Formula & Symmetry & System & Functional & Remark & Result & lab value \\
\hline
Au8Ag3 & C2/m & - & OFR2 & - & calculated energy gap 0.0 eV & - \\
As3 S4 Sb1 Te2 & Cm, No. 8 & on the lattice of SbGa3S4Te2 & DFT (PBEsol) & - & electron effective mass 0.57 mₑ & - \\
ordered InSe$_{0.25}$S$_{0.75}$ & Cm, No. 8 & - & DFT (LDA) & - & harmonic mean of the directional hole effective masses 0.154 mₑ & - \\
F2 Mn1 S6 & C2/m, No. 12 & spins ferromagnetic & PBEsol+U+SOC & - & net spin moment 0.6 μB/atom & - \\
Al3 O6 Y1 & R$\bar{3}$, No. 148 & - & vdW-DF & - & harmonic mean of the directional hole effective masses 1.408 mₑ & - \\
lanthanum ferrite & Imma, No. 74 & - & DFT (r2SCAN) & - & enthalpy of formation -2.7 eV atom⁻¹ & LaFeO3 (Pnma): formation enthalpy -1351 kJ/mol (compiled experimental thermochemistry) \\
Ir3 Te2 & R32, No. 155 & - & hybrid DFT (HSE06) & doubtful: it includes the strain energy of another functional's geometry & enthalpy of formation 0.0 eV atom⁻¹ & - \\
Nb1 Ni1 Pt2 & I4/mmm, No. 139 & - & DFT (PBEsol) & - & lowest zone-centre optic mode frequency (negative when imaginary) 121.2 cm-1 & - \\
GaNbO4 & C2/m & +1.5% biaxial strain in the (001) plane & DFT (PBEsol) & - & strain energy 5.186 meV/atom; direction-averaged in-plane stress σ$_{ip}$ (positive for tension) 4.808 GPa & - \\
LaYAl2O6 & Imm2 & +1.6% uniaxial strain along [100], other dimensions held & DFT (r2SCAN) & - & average nearest-neighbor distance ⟨d$_{NN}$⟩ 1.990 Å; smallest first-neighbour distance of aluminum 1.893 Å; distance from Al to its farthest first-shell neighbor 1.924 Å & - \\
Al2 Pd1 Pt3 Y2 & P3m1, No. 156 & -0.5% uniaxial strain along [0001] & hybrid DFT (HSE06) & - & density of electronic states g(E) within roughly 0.2 eV on either side of the Fermi level 0.448 states/eV per atom & - \\
Be2 Cd3 S1 Se4 & I$\bar{4}$m2, No. 119 & - & OFR2 & - & electron effective mass 0.14 mₑ & - \\
gold & - & -1.2% uniaxial strain along [110] & HSEsol & - & density of electronic states g(E) within roughly 0.2 eV on either side of the Fermi level 0.232 states/eV per atom; ⟨v$_{F}$⟩ 16.52 10⁵ m/s & - \\
Fe3 Pd4 Ru1 Sc8 & I4/mmm, No. 139 & at 6 GPa & TM & - & calculated energy gap 0.0 eV & - \\
Co2 Nb3 Ni1 Si3 & P3m1, No. 156 & +1% uniaxial strain along [0001] & DFT (r2SCAN) & - & ⟨ε$_{⊥}$⟩ -0.308 % & - \\
As1 Mg1 P1 & C222, No. 21 & +0.75% shear strain between [001] and [010] & AK13 & - & median optical transition energy 5.085 eV & - \\
Rh4 Y3 Zr1 & P4/mmm, No. 123 & -2% biaxial strain in the (001) plane & DFT (PBEsol) & - & direction-averaged in-plane stress σ$_{ip}$ (positive for tension) -4.074 GPa & - \\
C1 Hf3 N2 Nb1 & Imm2, No. 44 & +1% uniaxial strain along [001], other dimensions held & optB88-vdW & - & density of electronic states g(E) within roughly 0.2 eV on either side of the Fermi level 0.441 states/eV per atom & - \\
Y3Zn2In3 & P-62m & - & DFT (r2SCAN) & - & calculated energy gap 0.0 eV & - \\
PbGe8C & R3m & - & MACE-MPA-0 (machine-learned potential) & - & C$_{44}$ 16.71 GPa; ν (Hill average) 0.334; isotropic aggregate V$_{P}$ 3.823 km s⁻¹; transverse sound velocity v$_{t}$ of the polycrystalline aggregate 1.909 km s⁻¹; elastic Debye temperature θ$_{D}$ 225.0 K & - \\
Pd5Au2Cu & I4/mmm & +2.25% uniaxial strain along [100], other dimensions held & DFT (r2SCAN) & - & density of electronic states g(E) within roughly 0.2 eV on either side of the Fermi level 0.906 states/eV per atom; strain energy 5.529 meV/atom; σ (uniaxial, tension positive) 5.071 GPa & - \\
Pt2 S2 Se4 Ti1 & P$\bar{3}$m1, No. 164 & - & vdW-DF3-opt2 & - & density of electronic states g(E) within roughly 0.2 eV on either side of the Fermi level 0.308 states/eV per atom & - \\
Lu3Si7 & Cmmm & - & DFT (PBEsol) & - & B$_{0}$ 95 GPa & - \\
C4H10N4O2 & P-1 & - & r²SCAN+rVV10 & - & electron effective mass 1.14 mₑ & - \\
Ag1 Pt5 & P4/mmm, No. 123 & +0.8% biaxial strain in the (100) plane & hybrid DFT (HSE06) & - & calculated energy gap 0.0 eV & - \\
Al1 Au1 Se4 Sn1 & I$\bar{4}$, No. 82 & - & hybrid DFT (HSE06) & - & calculated smallest direct gap 1.634 eV; median optical transition energy 5.499 eV & - \\
Al1 In1 Pt1 & P4/nmm, No. 129 & +2.25% uniaxial strain along [100] & DFT (PBEsol) & - & density of electronic states g(E) within roughly 0.2 eV on either side of the Fermi level 0.388 states/eV per atom; σ (uniaxial, tension positive) 2.311 GPa & - \\
Ba3 O9 Rh2 Sr1 & P$\bar{3}$m1, No. 164 & at 6 GPa & DFT (r2SCAN) & - & net spin moment 0.3 μB/atom & - \\
Cu3 S4 Zr1 & P$\bar{4}$3m, No. 215 & -0.5% biaxial strain in the (001) plane & DFT (PBEsol) & - & average volume per atom 20 Å^3/atom & - \\
Co2 Cu3 Ni3 & Pm, No. 6 & - & hybrid DFT (HSE06) & doubtful: the cell isn't fully relaxed & density of electronic states g(E) within roughly 0.2 eV on either side of the Fermi level 0.266 states/eV per atom; near-E$_{F}$ spin polarization -17.52 %; largest on-site spin moment 2.362 μB & - \\
Co3 Fe3 Mn1 Pt1 & P4mm, No. 99 & -2% biaxial strain in the (001) plane & hybrid DFT (HSE06) & not the ground state & density of electronic states g(E) within roughly 0.2 eV on either side of the Fermi level 0.307 states/eV per atom; near-E$_{F}$ spin polarization -27.99 %; largest on-site spin moment 4.087 μB & - \\
Mg2 Pb1 Se2 Te1 & Immm, No. 71 & +1.5% uniaxial strain along [001] & hybrid DFT (HSE06) & - & calculated smallest direct gap 1.731 eV; harmonic mean of the directional hole effective masses 0.145 mₑ; strain energy 1.532 meV/atom; σ (uniaxial, tension positive) 1.274 GPa & - \\